PBE+D3 predicts that FeOCl (Pmmn) (remark: D3 may have made this false) has a bulk modulus of 35 GPa. Measurements on it find a bulk modulus of 45 GPa (FeOCl type, 6 K, XRD equation of state). PBEsol gives zircon-type yttrium chromate(V) a bulk modulus of 137 GPa. Measurements on it find a bulk modulus of 136 GPa (zircon, powder, 300 K, high-pressure XRD).